DFT results

crystal	space group	case	theory	remark	result	expt.
TaMoSe₂Te₂	P6̄m2, no. 187	-	PBEsol	doubtful: it includes the strain energy of another functional's geometry	E_form -0.5 eV per atom	-
KLaTi₂O₆	Amm2, no. 38	+3% uniaxial deformation along [100], cell otherwise fixed	PBEsol	doubtful	orientationally averaged effective hole mass (harmonic average) 1.173 m_e	-
ScInN₂	P4/mmm, no. 123	under +1.12% shear between [100] and [001]	PBEsol	-	average nearest-neighbor distance ⟨dNN⟩ 2.277 Å; shortest N nearest-neighbour distance 2.277 Å; longest N bond length in the first coordination shell 2.303 Å	-
Bi2Se3	Pnma	-0.8% biaxial strain in the (010) plane	GFN1-xTB (tight binding)	-	mean atomic volume 25 Å3/atom	unstrained Bi2Se3 (Pnma): volume 28.11 Å³/atom (diffraction)
Pd₅Al₃	Pbam, no. 55	-	PET-OMat-S (machine-learned potential)	-	mean atomic volume 15 Å3/atom	-
Ca2Pd2Ge	Fdd2	+1% biaxial strain in the (100) plane, other dimensions held	PBE	-	mean density of states in a window of roughly ±0.2 eV centred on EF 0.336 states/eV per atom	-
CuPt-ordered InGaP₂	-	uniaxial strain ε = +1.5% along [0001]	revPBE+D3(BJ)	without LO-TO splitting	highest Γ-point phonon frequency 355 cm⁻¹	unstrained InGaP2 (alloy, F-43m): highest zone-centre phonon 372 cm⁻¹ (infrared transmission)
RbCa₂V₃O₁₀	P4/mmm, no. 123	-	PBE+U	-	largest local spin magnetic moment μ_spin 0.000 μ_B	-
Cd₇Al	P4/mmm, no. 123	-	PBE	-	mean density of states in a window of roughly ±0.2 eV centred on EF 0.341 states/eV per atom	-
In₂Ga₂P₃Sb	Amm2, no. 38	-	MACE-MPA-0 (machine-learned potential)	-	E_form -0.2 eV per atom	-
NbMoIrAg	Pmm2	-	rSCAN	doubtful	mean Fermi speed 3.900 10⁵ m/s	-
ZrO₂	P4₂/nmc, no. 137	-	GW (G0W0@PBE)	-	calculated band gap 5.5 eV	band gap 5.8 eV (tetragonal)
MgSiAs₂	Pna2₁, no. 33	-	LDA	-	mean atomic volume 23 Å3/atom	-
Sc₂O₃	P3̄m1, no. 164	-	PBEsol	without LO-TO splitting	highest Γ-point phonon frequency 558 cm⁻¹	Sc2O3 (Ia-3): highest zone-centre phonon 669 cm⁻¹ (powder, Raman)
FeCoNi₆	R3̄m, no. 166	-	MEAM (force field)	-	lowest optical-branch frequency at the BZ center (negative for an imaginary mode) 97.55 cm⁻¹	-
Al3As2Sb	P3m1	-	PBE	-	mean atomic volume 26 Å3/atom	-
GaBN₂	P6̄2m, no. 189	under 2 GPa pressure	r2SCAN+rVV10	-	electron effective mass 0.36 m_e	-
SnSi2	Imma	at 3 GPa	PBEsol	-	a-axis lattice constant 3.959 Å; unit-cell edge length b 12.18 Å; unit-cell edge length c 5.757 Å; mass density 4.184 g/cm3; average nearest-neighbor distance ⟨dNN⟩ 2.400 Å; shortest interatomic distance involving Sn 2.556 Å	-
BaAl₂HfO₆	R32, no. 155	-	r2SCAN+rVV10	-	electron effective mass 0.61 m_e	-
IrTiSi4	R-3m	at 2 GPa	PBEsol	-	mean atomic volume 15 Å3/atom	-
zinc-blende SiC	-	uniaxial strain ε = +2% along [110]	vdW-DF-cx	-	calculated band gap 1.1 eV	unstrained SiC (3C, F-43m): band gap 2.23 eV (300 K)
HfSi	Cmmm	-	PET-OMAD-S (machine-learned potential)	-	E_form -0.5 eV per atom	HfSi (Pnma): formation enthalpy -142.26 kJ/mol
orthorhombic Ba₂In₂O₅	-	-	PBEsol	-	mean atomic volume 17 Å3/atom	volume 16.97 Å³/atom (diffraction)
Sc₂V₂NiCu	P4/mmm, no. 123	-	BLYP	-	mean density of states in a window of roughly ±0.2 eV centred on EF 0.909 states/eV per atom	-
InGa₂P₃	P3m1, no. 156	biaxially strained by +1.5% in the (0001) plane, cell otherwise fixed	PBEsol	without LO-TO splitting	highest Γ-point phonon frequency 358 cm⁻¹	-
Au₂Zr₂MnF₁₄	C2/m, no. 12	-	PBE+U	-	mean atomic volume 16 Å3/atom	-
InAu₃O₂	Pmma, no. 51	-	MACE-MPA-0 (machine-learned potential)	without LO-TO splitting	highest Γ-point phonon frequency 480 cm⁻¹	-
W₂Se₃Te	-	two-dimensional structure, uniaxial strain of +3% in the sheet plane, transverse to the shortest primitive vector	PBEsol	doubtful	E_vac − E_CBM 3.9 eV	-
ScPbPBr₂	P6̄m2, no. 187	-	r2SCAN+rVV10	-	calculated band gap 1.3 eV	-
Ba₃HfTi₂O₉	P4/mmm, no. 123	under 3 GPa pressure	PBEsol	doubtful	orientationally averaged effective hole mass (harmonic average) 1.127 m_e	-
IrCo3	Cmc21	-0.8% biaxial strain in the (001) plane	PBE	-	mean density of states in a window of roughly ±0.2 eV centred on EF 1.159 states/eV per atom; spin polarisation in the vicinity of the Fermi level -14.94 %; largest local spin magnetic moment μ_spin 1.706 μ_B; strain energy 2.398 meV atom⁻¹; mean in-plane normal stress in the tension-positive convention -3.548 GPa	-
Tl2AgTiF6	Fm-3m	+1% biaxial strain in the (001) plane	PBE	-	calculated band gap 0.0 eV	-